When BaAu2SnTe4 (C222_1, No. 20) (temperature: 300) is calculated with Boltzmann equation in PET-MAD, on a structure that the potential relaxed and DFT didn't, the mean lattice thermal conductivity at 300 K by the Boltzmann equation in a learned potential is 0.45 W/(m K), the lattice thermal conductivity in its best direction at 300 K by the Boltzmann equation in a learned potential is 0.64 W/(m K), the lattice thermal conductivity in its worst direction at 300 K by the Boltzmann equation in a learned potential is 0.33 W/(m K), the ratio of the best direction's lattice thermal conductivity to the worst's at 300 K by the Boltzmann equation in a learned potential is 1.94, the mean lattice thermal conductivity with one isotope of each element at 300 K by the Boltzmann equation in a learned potential is 0.45 W/(m K) and the mean width of the phonons, as a share of their frequency, at 300 K by the Boltzmann equation in a learned potential is 3.81 %.

When HfSiO4 (I4_1/amd, No. 141) (temperature: 300) is calculated with Boltzmann equation in PET-MAD, on a structure that the potential relaxed and DFT didn't, the mean lattice thermal conductivity at 300 K by the Boltzmann equation in a learned potential is 21.42 W/(m K), the lattice thermal conductivity in its best direction at 300 K by the Boltzmann equation in a learned potential is 26.69 W/(m K), the lattice thermal conductivity in its worst direction at 300 K by the Boltzmann equation in a learned potential is 18.78 W/(m K), the ratio of the best direction's lattice thermal conductivity to the worst's at 300 K by the Boltzmann equation in a learned potential is 1.42, the mean lattice thermal conductivity with one isotope of each element at 300 K by the Boltzmann equation in a learned potential is 21.58 W/(m K) and the mean width of the phonons, as a share of their frequency, at 300 K by the Boltzmann equation in a learned potential is 0.95 %. Experiment gives it a thermal conductivity of 11 W/(m K) (polycrystal, 295 K).

We ran Boltzmann equation in PET-MAD, on a structure that the potential relaxed and DFT didn't on LiCu5Ta2Se8 (P-42m) (temperature: 300) and found that its mean lattice thermal conductivity at 300 K by the Boltzmann equation in a learned potential is 3.78 W/(m K), its lattice thermal conductivity in its best direction at 300 K by the Boltzmann equation in a learned potential is 4.90 W/(m K), its lattice thermal conductivity in its worst direction at 300 K by the Boltzmann equation in a learned potential is 1.52 W/(m K), its ratio of the best direction's lattice thermal conductivity to the worst's at 300 K by the Boltzmann equation in a learned potential is 3.22, its mean lattice thermal conductivity with one isotope of each element at 300 K by the Boltzmann equation in a learned potential is 3.81 W/(m K) and its mean width of the phonons, as a share of their frequency, at 300 K by the Boltzmann equation in a learned potential is 2.37 %.

We ran Boltzmann equation in PET-OMat, on a structure that the potential relaxed and DFT didn't on NiSO4 (Cmcm) (temperature: 300) and found that its mean lattice thermal conductivity at 300 K by the Boltzmann equation in a learned potential is 7.49 W/(m K), its lattice thermal conductivity in its best direction at 300 K by the Boltzmann equation in a learned potential is 9.12 W/(m K), its lattice thermal conductivity in its worst direction at 300 K by the Boltzmann equation in a learned potential is 6.04 W/(m K), its ratio of the best direction's lattice thermal conductivity to the worst's at 300 K by the Boltzmann equation in a learned potential is 1.51, its mean lattice thermal conductivity with one isotope of each element at 300 K by the Boltzmann equation in a learned potential is 7.61 W/(m K) and its mean width of the phonons, as a share of their frequency, at 300 K by the Boltzmann equation in a learned potential is 1.54 %.